{"formula": "Cs2CuCl4", "sg": "Pnma", "xc": "PBE+D3", "Cu spin moment [μ_B]": 0.50}
{"formula": "ferroelectric Sn2P2S6", "xc": "r2SCAN+D4", "volume per atom [Å^3/atom]": 23.8, "lab value": "volume 22.86 Å³/atom (diffraction)"}
{"formula": "L12 Au3Pd", "xc": "HSE06+D3", "lattice parameter a [Å]": 4.000}
{"formula": "ZnMn2As2", "sg": "P-3m1", "xc": "DFT-r2SCAN", "E_form [eV per atom]": -0.32}
{"formula": "chalcopyrite CdSiAs2", "sg": "I-42d", "xc": "DFT-HSE06", "lattice parameter a [Å]": 5.911, "length of lattice vector c [Å]": 10.978, "lab value": "a = 5.884, c = 10.882 Å (chalcopyrite, 298 K)"}
{"formula": "BiAgCs2Br6", "sg": "Fm-3m", "xc": "vdW-DF-cx", "rigidity modulus μ of the isotropic aggregate [GPa]": 10.1, "polycrystalline elastic modulus E [GPa]": 26.7, "ν_iso": 0.326, "stiffness matrix element C11 [GPa]": 45.4, "stiffness matrix element C12 [GPa]": 15.7, "stiffness matrix element C13 [GPa]": 15.7, "lab value": "Young's modulus 22.6 GPa, C11 40.2 GPa (single crystal, 293 K, Brillouin light scattering), C12 17.6 GPa (by inelastic x-ray scattering, on a single crystal)"}
{"formula": "ferrosilite (FeSiO3)", "sg": "Pbca", "xc": "DFT-HSE06", "calculated E_g [eV]": 3.28}
{"formula": "marcasite-type FeSe2", "sg": "Pnnm", "xc": "HSEsol", "volume per atom [Å^3/atom]": 15.9, "lab value": "volume 16.48 Å³/atom (50 K, diffraction)"}